DFT results

r2SCAN, against HSE06's band edges gives a hydrogen interstitial (H_i) in Li3InO3 (R-3, No. 148) an interstitial hydrogen's donor level below the conduction-band bottom of 0.12 eV, a defect's acceptor level, above the valence-band top of 4.65 eV and a defect's deepest level, from the nearer band edge of 0.12 eV.
HSE06 hybrid DFT predicts that Pb2TeI2 (P-3m1, No. 164) has a calculated band gap of 2.00 eV.
r2SCAN+rVV10 gives LaPdSn (Pnma) a volume of 24.2 Å³/atom.
r2SCAN+rVV10 gives Li4Re4O7SeF16 (P1, No. 1) a density of 5.18 g/cm³, an energy above competing phases of 27 meV/atom and a cohesive energy of 4.67 eV/atom.
GGA-PBE gives Y2Ir2I (P-6m2) a net magnetic moment of 0.00 μB/atom.
optB86b-vdW gives Sc2AsI2 (R-3m, No. 166) a barrier to sliding of 1.11 meV/Å² and a barrier to sliding, at the harder gap if there are two of 1.11 meV/Å².
vdW-DF3-opt2 gives TbGaI (P-3m1) a barrier to sliding of 1.49 meV/Å² and a barrier to sliding, at the harder gap if there are two of 1.49 meV/Å².
VASP (PBE+U) gives the C center in Al30Ga6N36 a level above the valence edge of 1.578 eV, a barrier to hole capture of 0.647 eV and a radiative electron capture coefficient of 0.442 10⁻¹³ cm³/s.
r2SCAN meta-GGA predicts that NbPtAu (P4/nmm, No. 129) has a density of 16.11 g/cm³, an energy above competing phases of 53 meV/atom, a cohesive energy of 5.60 eV/atom and a states at Fermi level of 0.58 per eV per atom.
a learned potential gives Ba5Ta2O10 (C2) a height above the crystal of the lowest other structure that a search finds, as a learned potential alone relaxes both of -2 meV per atom.
r2SCAN+D4 predicts that ThZrIr2Sb2 (I-42d) has a net magnetic moment of 0.00 μB/atom.
r2SCAN meta-GGA gives AcCuSe2 (P21/c) a density of 7.07 g/cm³, an energy above competing phases of 13 meV/atom and a cohesive energy of 4.67 eV/atom.
r2SCAN+rVV10, averaged at 300 K predicts that aluminium orthovanadate (R32, No. 155) has a mean hole mass of 5.83 mₑ.
GGA-PBE gives the (111) surface of La3Tl (Pm-3m) a surface energy of 0.71 J/m2.
r2SCAN meta-GGA predicts that Pd6Si2P (P-62m, No. 189) has a density of 9.48 g/cm³, an energy above competing phases of 22 meV/atom, a cohesive energy of 4.76 eV/atom and a states at Fermi level of 0.16 per eV per atom.
r2SCAN meta-GGA gives SnB2O5 (C2) a net magnetic moment of 0.00 μB/atom.
r2SCAN meta-GGA predicts that LaRuSi3 (I4mm, No. 107) has a volume of 18.1 Å³/atom.
r2SCAN+rVV10 gives NbOCl2F (Cmcm, No. 63) a calculated band gap of 1.89 eV.
VASP (PBEsol) gives Cu Σ5(310) with Mo a work of separation of 3.43 J/m², a segregation energy of -0.846 eV per solute, an embrittling potency of -0.687 eV per solute and a segregation energy of the least bound solute of -0.846 eV.
GGA-PBE predicts that a (112)-oriented BaIrSi3 surface (I4mm, No. 107) has a surface energy of 0.90 J/m2.
Our DFT code (PBEsol) gives MgO: MgO with 4 H added and 1 Mg removed, in charge state +2, structure 738ef6 an energy from the start of -1.36 eV.
In experiments on FeAsO4 (P21/c), the volume is 12.36 Å³/atom (diffraction) and the formation enthalpy is -899 kJ/mol (298.15 K, calorimetry). a learned potential, on a structure that the potential relaxed and DFT didn't predicts that iron(III) arsenate (P-1, No. 2) has a volume by a learned potential, on a structure that it relaxed and DFT didn't of 13.26 Å³ per atom, a formation energy by a learned potential, on a structure that it relaxed and DFT didn't of -1.578 eV per atom and an energy above rivals by a learned potential, on a structure that it relaxed and DFT didn't of 5 meV per atom.
r2SCAN meta-GGA predicts that the defect formed in CdTe by removing 3 Te and inserting 2 Cl (charge state +2, geometry 270135) has an energy from the start of -0.29 eV.
HSE06 defect energies in mass action predicts that the 4H polytype of SiC containing 10^19.3 Al dopant atoms/cm³ after growth at 1750 °C with anion share 1 has a log10 of the holes per cm³ of 18.10, a log10 of the compensating charge per cm³ of 15.11 and a supersaturation of -0.314 eV.
r2SCAN meta-GGA predicts that Na2ZnSi2O6 (Fdd2) has a formation energy of -2.55 eV/atom.
r2SCAN meta-GGA predicts that SrRu2Si2 (I4/mmm, No. 139) has a formation energy of -0.74 eV/atom.
Experimentally, GeO2 (P42/mnm) has a band gap of 4.68 eV (rutile, 10 K, optical absorption). HSE06 hybrid DFT predicts that tetragonal germanium(IV) oxide has a calculated least direct gap of 3.81 eV.
r2SCAN meta-GGA gives rubidium aluminate (Fd-3m, No. 227) a density of 3.71 g/cm³, an energy above competing phases of 21 meV/atom and a cohesive energy of 5.27 eV/atom.
r2SCAN meta-GGA gives a (111)-oriented NiPtGe surface (P4/nmm, No. 129) (no spin) a work function of 5.03 eV.
r2SCAN meta-GGA predicts that La3PbO (Pm-3m, No. 221) has a net magnetic moment of 0.00 μB/atom.
r2SCAN meta-GGA gives a (102)-oriented BaBe4Si3 surface (P4/mmm, No. 123) (remark: perhaps lowered by a distortion) a surface energy of 0.62 J/m2.
Experiment gives EuZn2As2 (P-3m1) a saturation moment per atom of 1.4 μB (trigonal, single crystal, 2 K, VSM magnetization). r2SCAN+rVV10 predicts that EuZn2As2 (P-3m1, No. 164) (remark: the magnetic order is undecided) has a net magnetic moment of 1.40 μB/atom.